* Al4SeS3 (Pm): r2SCAN meta-GGA (remark: doubtful: it includes the strain energy of another functional's geometry) E_f -0.93 eV per atom
* HfZrO4 (P-3m1), +4.5% shear strain between [1-100] and [11-20]: HSE06@PBE theoretical E_gap 6.00 eV
* Hf5ZrN6 (P-3m1): DFT (PBEsol) electronic density of states near the Fermi level (within about 0.4 eV) 0.311 states/eV per atom
* GaTlSeTe (P-6m2, no. 187), -0.75% uniaxial strain along [1-100]: PBE+D3(BJ) V/N 29.8 Å³/atom
* AuCu3-type In3Sc: PET-OMat-S (machine-learned potential) longitudinal wave speed cL in a polycrystal 3.358 km s⁻¹, shear sound speed (polycrystalline) 1.605 km s⁻¹, Debye temperature from elastic constants 187.6 K
* Zn3CdS4 (P3m1, no. 156): revPBE+D3(BJ) direction-averaged hole mass mh (harmonic mean) 0.508 m_0
* AlB3N4 (P-43m, no. 215), +1.5% uniaxial strain along [111]: DFT (PBEsol) theoretical E_gap 3.38 eV
* cuprite cuprous oxide: r2SCAN meta-GGA (remark: without LO-TO splitting) highest-frequency Γ mode without LO–TO splitting 654 cm^-1 [experiment: highest zone-centre phonon 605 cm⁻¹ (cuprite, single crystal, infrared reflectance with Kramers-Kronig transformation)]
* double perovskite InAgCs2F6 (Fm-3m, no. 225): r2SCAN+D3(BJ)+SOC average electron effective mass 0.45 m_0
* clausthalite (lead selenide), +1% biaxial strain in the (001) plane: PBE+rVV10L E_strain 2.299 meV/atom, average in-plane stress (σxx + σyy)/2 (tensile > 0) 1.273 GPa
* L12 Fe3Ni (Pm-3m), +1% uniaxial strain along [001]: MACE-MPA-0 (machine-learned potential) V/N 11.6 Å³/atom
* Sn9Si7 (Cmm2, no. 35), -0.8% biaxial strain in the (001) plane: DFT (PBEsol) V/N 27.4 Å³/atom
* Sn2S2SeTe (P3m1, no. 156): DFT (PBE) (remark: doubtful: it includes the strain energy of another functional's geometry) E_f -0.21 eV per atom
* MoWO6 (Pmm2, no. 25), +1.5% biaxial strain in the (010) plane: DFT (PBE) a-axis length 3.848 Å, unit-cell parameter b 7.494 Å, unit-cell edge length c 4.101 Å, density ρ 5.276 g/cm^3, average nearest-neighbor distance ⟨dNN⟩ 1.828 Å, shortest center-to-vertex distance in the Mo coordination polyhedron 1.713 Å
* SnHfCl8 (P2, no. 3), -4.5% uniaxial strain along [100]: PBE+D3(BJ) (remark: doubtful) direction-averaged hole mass mh (harmonic mean) 1.939 m_0
* FeRuBi2O6 (R3, no. 146): WC (remark: doubtful: the average over energy may be far from the value at the Fermi level itself, and can even change the other way) electronic density of states near the Fermi level (within about 0.2 eV) 0.653 states/eV per atom, electron spin polarization in an energy window around EF 23.72 %
* HfWO5 (Pm), at 5 GPa: DFT-LDA theoretical E_gap 1.57 eV
* titanium monosilicide (Cmmm, no. 65), +1% biaxial strain in the (010) plane, other dimensions held: MACE-MPA-0 (machine-learned potential) lowest ω_opt(Γ) (< 0 if imaginary) 141.4 cm^-1
* Sr3PBi (Pm-3m, no. 221): PBE+D3(BJ) compression modulus 33 GPa
* TiHfZr2O8 (P1, no. 1): GW (G0W0 from PBEsol) theoretical E_gap 4.70 eV
* wurtzite aluminum nitride (P6_3mc, no. 186), at 3 GPa: r2SCAN meta-GGA (remark: without LO-TO splitting) highest-frequency Γ mode without LO–TO splitting 750 cm^-1 [experiment: AlN (F-43m): highest zone-centre phonon 646 cm⁻¹ (film, infrared spectroscopic ellipsometry)]
* AuIn4 (C2/m), -1% biaxial strain in the (100) plane: DFT (PBEsol) V/N 23.6 Å³/atom
* GeZr2TiO8 (Pmm2): DFT-LDA (remark: doubtful) direction-averaged hole mass mh (harmonic mean) 1.404 m_0
* K3Sb2Cl9 (P321, no. 150), -3% biaxial strain in the (0001) plane: r2SCAN meta-GGA a-axis length 7.295 Å, unit-cell edge length c 9.413 Å, density ρ 2.603 g/cm^3, average nearest-neighbor distance ⟨dNN⟩ 2.719 Å, shortest center-to-vertex distance in the K coordination polyhedron 3.071 Å, longest K bond length in the first coordination shell 3.482 Å